LuCuO2 in P63/mmc; HSE06; calculated widest DOS gap near the Fermi level EF: 3.941 eV; calculated highest occupied to lowest unoccupied eigenvalue gap: 3.941 eV
CsCu2Cl2I in P21/m, neutral Cl interstitial, 24-site supercell; N12; calculated widest DOS gap near the Fermi level EF: 2.215 eV; calculated highest occupied to lowest unoccupied eigenvalue gap: 0.000 eV
tetragonal perovskite barium titanate, S substituting for O (next to 1 Ti), with 16.7% sulfur; evGW0@r2SCAN (remark: doubtful: the cell's symmetry or starting geometry may have kept it from a lower structure); calculated widest DOS gap near the Fermi level EF: 2.067 eV; calculated highest occupied to lowest unoccupied eigenvalue gap: 2.067 eV; vs experimental value: undoped BaTiO3 (P4mm): band gap = 3.1 eV (single crystal)
B1 zinc oxide; PBE0-1/3; calculated widest DOS gap near the Fermi level EF: 4.367 eV; calculated highest occupied to lowest unoccupied eigenvalue gap: 4.367 eV; vs experimental value: ZnO (hexagonal): band gap = 3.2 eV (300 K, direct)
Ga7AsSb6 in Imm2; HSE06; calculated widest DOS gap near the Fermi level EF: 0.626 eV; calculated highest occupied to lowest unoccupied eigenvalue gap: 0.626 eV
ordered In0.75Ga0.25P in P-4m2, Ge substituting for Ga, 1 out of 4; HSE06; calculated widest DOS gap near the Fermi level EF: 1.009 eV; calculated highest occupied to lowest unoccupied eigenvalue gap: 0.000 eV; vs experimental value: In0.75Ga0.25P (P63mc): band gap = 1.6 eV (nanostructure, 10 K, photoluminescence assigned to band-to-band emission)
FrY2F7 in Cmmm, neutral F vacancy (site 2 of 3), 30-site supercell; DD-RSH-CAM; calculated widest DOS gap near the Fermi level EF: 6.979 eV; calculated highest occupied to lowest unoccupied eigenvalue gap: 3.673 eV; M_tot per cell: 1 μB; largest local spin magnetic moment μ_spin: 0.045 μB
breyite (CaSiO3) in P-1; M05-2X; calculated widest DOS gap near the Fermi level EF: 9.709 eV; calculated highest occupied to lowest unoccupied eigenvalue gap: 9.709 eV
orthorhombic BeSiN2 in Pna21, Mo substituting for Si, 1 in 8; r2SCAN+D3(BJ)-ATM (remark: doubtful); calculated widest DOS gap near the Fermi level EF: 2.029 eV
nickel metavanadate in Amm2; HSE06; calculated widest DOS gap near the Fermi level EF: 3.190 eV; calculated highest occupied to lowest unoccupied eigenvalue gap: 3.190 eV; largest local spin magnetic moment μ_spin: 1.736 μB
ordered Ge0.25Si0.75 in Pmmn; PBEsol; calculated widest DOS gap near the Fermi level EF: 0.466 eV; calculated highest occupied to lowest unoccupied eigenvalue gap: 0.466 eV
LaAuS2 in Pc; HSE06; calculated widest DOS gap near the Fermi level EF: 2.625 eV; calculated highest occupied to lowest unoccupied eigenvalue gap: 2.625 eV
UCd2O5 in C2/c; r2SCANh; calculated widest DOS gap near the Fermi level EF: 3.235 eV; calculated highest occupied to lowest unoccupied eigenvalue gap: 3.235 eV
orthorhombic Ba2SiO4 in Pnma, Sc substituting for Ba (20-fold site), 1 in 8; BEEF-vdW; calculated widest DOS gap near the Fermi level EF: 3.042 eV; calculated highest occupied to lowest unoccupied eigenvalue gap: 0.971 eV
TiGaF5 in C2/c, neutral Ga-on-Ti antisite defect, 28-site supercell; MS-PBEl; calculated widest DOS gap near the Fermi level EF: 1.919 eV; calculated highest occupied to lowest unoccupied eigenvalue gap: 1.324 eV
ordered Cd0.5Zn0.5Se0.875Te0.125 in Pm, Au substituting for Zn (site 4 of 4), 1 out of 8; PBEsol; calculated widest DOS gap near the Fermi level EF: 0.369 eV; calculated highest occupied to lowest unoccupied eigenvalue gap: 0.000 eV
Zr2TiGeO8 in P2; HSE06; calculated widest DOS gap near the Fermi level EF: 4.706 eV; calculated highest occupied to lowest unoccupied eigenvalue gap: 4.706 eV
Sr2SnO4 in Cmce, Ag substituting for Sr, 1 in 8; r2SCAN; calculated widest DOS gap near the Fermi level EF: 2.211 eV; calculated highest occupied to lowest unoccupied eigenvalue gap: 0.664 eV; vs experimental value: undoped Sr2SnO4 (Cmce): optical gap = 4.6 eV (roughly, at an unstated temperature, by optical absorption)
ordered PbSe0.4Te0.6 in Fmmm; PBEsol; calculated widest DOS gap near the Fermi level EF: 0.338 eV; calculated highest occupied to lowest unoccupied eigenvalue gap: 0.338 eV
Mg2Cd4SSe5 in Pm, Te substituting for Se (site 1 of 5), 1 in 10; DD-r2SCANH; calculated widest DOS gap near the Fermi level EF: 2.614 eV; calculated highest occupied to lowest unoccupied eigenvalue gap: 2.614 eV
ordered Cd0.375Zn0.625Se0.5Te0.5 in Cm, Au substituting for Cd (site 1 of 3), 1 out of 9; r2SCAN; calculated widest DOS gap near the Fermi level EF: 0.215 eV
copper metasilicate in Pmma, Mg substituting for Si, with 25% magnesium; mBEEF (remark: not the ground state); calculated widest DOS gap near the Fermi level EF: 2.581 eV; calculated highest occupied to lowest unoccupied eigenvalue gap: 0.000 eV; vs experimental value: undoped CuSiO3 (dehydrated dioptase, R-3): band gap = 3.52 eV (powder, 300 K, UV-VIS reflectance)
ordered W0.75Mo0.25S0.5Te1.5 in Pmm2; HSE06; calculated widest DOS gap near the Fermi level EF: 0.622 eV; calculated highest occupied to lowest unoccupied eigenvalue gap: 0.622 eV
scandium(III) sulfide in R-3; PBEsol; calculated widest DOS gap near the Fermi level EF: 1.302 eV; calculated highest occupied to lowest unoccupied eigenvalue gap: 1.302 eV; vs experimental value: Sc2S3 (Fddd): band gap = 2.8 eV
Ba2TiS3Se in Immm, Te substituting for Se, 1 in 5; HSE06; calculated widest DOS gap near the Fermi level EF: 0.413 eV; calculated highest occupied to lowest unoccupied eigenvalue gap: 0.413 eV
Ba2LaNbO6 in C2/m; DD-RSH-CAM; calculated widest DOS gap near the Fermi level EF: 5.785 eV; calculated highest occupied to lowest unoccupied eigenvalue gap: 5.785 eV
zinc-blende GaP in F-43m, Cl substituting for P, 1 in 16; r2SCAN+SOC; calculated widest DOS gap near the Fermi level EF: 1.454 eV; calculated highest occupied to lowest unoccupied eigenvalue gap: 0.000 eV; vs experimental value: undoped GaP (zinc-blende, F-43m): band gap = 2.3 eV (indirect)
GaAlBP3 in P3m1, Be substituting for B (site 1 of 2), 1 out of 6; PBEsol; calculated widest DOS gap near the Fermi level EF: 0.770 eV; calculated highest occupied to lowest unoccupied eigenvalue gap: 0.000 eV
Ba2YOsO6 in Fm-3m, Zr substituting for Y, 1 in 4; HSE06 (remark: not the ground state; doubtful); calculated widest DOS gap near the Fermi level EF: 0.335 eV; M_tot per cell: 1 μB
CsSnGaF6 in P1, neutral Ga interstitial, 27-site supercell; N12; calculated widest DOS gap near the Fermi level EF: 1.875 eV; calculated highest occupied to lowest unoccupied eigenvalue gap: 0.266 eV
InGa2As3 in P1; HSE06; calculated widest DOS gap near the Fermi level EF: 0.929 eV; calculated highest occupied to lowest unoccupied eigenvalue gap: 0.929 eV
Ge6TeSe5 in Cm, neutral interstitial He, 36-site supercell; BLYP; calculated widest DOS gap near the Fermi level EF: 0.561 eV; calculated highest occupied to lowest unoccupied eigenvalue gap: 0.561 eV